DFT results

formula & space group & system & functional & remark & result & measured \\
\hline
monoclinic Fe2Co3Mn4 & #12 & on the lattice of Fe2Co3Pt4 & PBEsol & - & total magnetic moment per atom 2.40 μ_B/atom & - \\
trigonal ZnGa2S4 & #164 & - & PET-OMat-S+D3(BJ) (machine-learned potential) & - & volume 20.5 Å³/atom & - \\
tetragonal B5PAs2Sb2 & #119 & - & M11-L & - & calculated direct band gap 0.795 eV & - \\
orthorhombic Fr3RbBrCl3 & #38 & - & PET-MAD-S 1.6 (machine-learned potential) & - & volume 44.6 Å³/atom & - \\
triclinic C4H6O2S2 & #2 & at 3 GPa & HSE06+D3 & - & volume 9.2 Å³/atom & C4H6O2S2 (P-1) at ambient pressure: volume 10.92 Å³/atom (153 K, diffraction) \\
hexagonal LaF3 & #194 & -2% uniaxial strain along [0001] & HSE06 & - & calculated direct band gap 9.651 eV; median optical transition energy E_med 15.06 eV & unstrained LaF3 (P-3c1): band gap 9.7 eV \\
hexagonal Ru2B3 & #194 & +3.38% shear strain between [11-20] and [0001] & PBEsol+DMFT & - & highest long-lived on-site d-electron moment in the paramagnetic (PM) phase 0.060 μB; largest instantaneous d-electron local moment 1.512 μB; ratio of the quasiparticle effective mass to the band mass 1.114 & - \\
tetragonal SrMnP2 & #139 & at 1.5 GPa & PET-OMat-S (machine-learned potential) & - & volume 18.7 Å³/atom & - \\
Nb8Ru & I4/mmm & +0.5% uniaxial strain along [100] & PBEsol & - & volume 16.9 Å³/atom & - \\
orthorhombic Fe5RuPd4 & #65 & - & r2SCAN & - & near-Fermi-level density of states (DOS, window half-width ≈ 0.2 eV) 0.784 states/eV per atom; spin polarization near EF -31.86 %; largest atomic spin magnetic moment 3.167 μB & - \\
cubic NiAu & #221 & on the lattice of PdAu & PBEsol+DMFT & - & highest long-lived on-site d-electron moment in the paramagnetic (PM) phase 0.670 μB; largest instantaneous d-electron local moment 1.037 μB; ratio of the quasiparticle effective mass to the band mass 4.762 & - \\
tetragonal CaYPd4Si2P2 & #99 & +3% uniaxial strain along [110], other dimensions held & PBEsol & - & R(589 nm) 47.62 %; index of refraction at 589 nm 2.670; imaginary part of the refractive index at 589 nm 2.631; index of refraction at 193 nm 1.833; imaginary part of the refractive index at 193 nm 1.766 & - \\
orthorhombic CuSbS & #31 & on the lattice of CuSbSe & r2SCAN+D3(BJ) & - & near-Fermi-level density of states (DOS, window half-width ≈ 0.2 eV) 0.344 states/eV per atom & - \\
SeO2 & P42/mbc & - & rev-vdW-DF2 & - & polycrystalline shear modulus in the Voigt-Reuss-Hill approximation 8.87 GPa; polycrystalline Young's modulus (Hill) 24.06 GPa; elastic tensor component C11 35.93 GPa; elastic tensor component C12 24.20 GPa; elastic tensor component C13 5.07 GPa & - \\
monoclinic MoSnPtTe6 & #8 & - & MACE-MPA-0 (machine-learned potential) & - & bulk modulus B 32 GPa & - \\
Na3Ag3Bi2 & R-3m & - & PBEsol & doubtful: the gap is so narrow that the bands may be crossed or inverted & calculated direct band gap 0.356 eV & - \\
C7H4BrNO & P21 & - & HSE06+D3 & - & calculated bandgap energy 3.63 eV & - \\
monoclinic Ti2Ta2Nb2C3 & #12 & +1.5% uniaxial strain along [100] & r2SCAN & - & a 11.10 Å; length of lattice vector b 3.116 Å; unit cell dimension c 7.421 Å; calculated density 9.117 g/cc; average distance from each atom to its closest neighbor 2.154 Å; minimum distance from C to its nearest neighbors 2.146 Å & - \\
orthorhombic Nb9Cu & #65 & - & r2SCAN & - & calculated density 8.587 g/cc; average distance from each atom to its closest neighbor 2.745 Å; a 3.365 Å; length of lattice vector b 4.401 Å; unit cell dimension c 23.49 Å; average Nb-site bond length (14 nearest neighbors) 3.030 Å & - \\
Pb3Cd2Te5 & R-3m & - & r2SCAN & - & formation energy from the elements -0.46 eV/atom & - \\
Sr2CaBN3 & P4/mmm & - & r2SCAN & doubtful & orientationally averaged effective hole mass (harmonic average) 0.671 m_e & - \\
orthorhombic Ti2NbMoS8 & #25 & - & rev-vdW-DF2 & - & R(589 nm) 33.04 %; index of refraction at 589 nm 3.426; index of refraction at 193 nm 1.370; imaginary part of the refractive index at 193 nm 1.945 & - \\
orthorhombic ordered In0.4Al0.6As0.6P0.4 & #44 & - & PET-MAD-S 1.6 (machine-learned potential) & - & volume 24.0 Å³/atom & - \\
orthorhombic Sr4PdAu3 & #25 & -0.75% uniaxial strain along [001] & MACE-MPA-0 (machine-learned potential) & - & volume 29.7 Å³/atom & - \\